DFT results

formula; symmetry; method; average volume per atom [Å³ per atom]; measured
beta-tin Si; I41/amd; RPBE; 15.5; Si (Fd-3m): volume = 20.02 Å³/atom (298 K, diffraction)